Cd5SSe2Te2 (No. 160); DFT-PBE (remark: doubtful: the gap is so narrow that the bands may be crossed or inverted); theoretical smallest direct gap 0.061 eV
K5LiSe3 (P-62m), at 1 GPa; r2SCANh; theoretical smallest direct gap 2.420 eV
SiGe (Imm2), +1.6% uniaxial strain along [100]; DFT-r2SCAN; theoretical smallest direct gap 0.462 eV
HfSn3O8 (No. 47); HSE06@PBE; theoretical smallest direct gap 3.388 eV
CaMg2Sb2 (P-3m1); GW (G0W0@PBEsol); theoretical smallest direct gap 1.992 eV
LaScO3 (No. 156); DFT-PBE; theoretical smallest direct gap 3.648 eV [observed: LaScO3 (Pnma): band gap = 6.0 eV (onset of optical conductivity)]
TlAlF4 (No. 140), +1.5% biaxial strain in the (110) plane; SCAN; theoretical smallest direct gap 4.587 eV
Sc2Sb4Te9, sheet; HSEsol; theoretical smallest direct gap 1.275 eV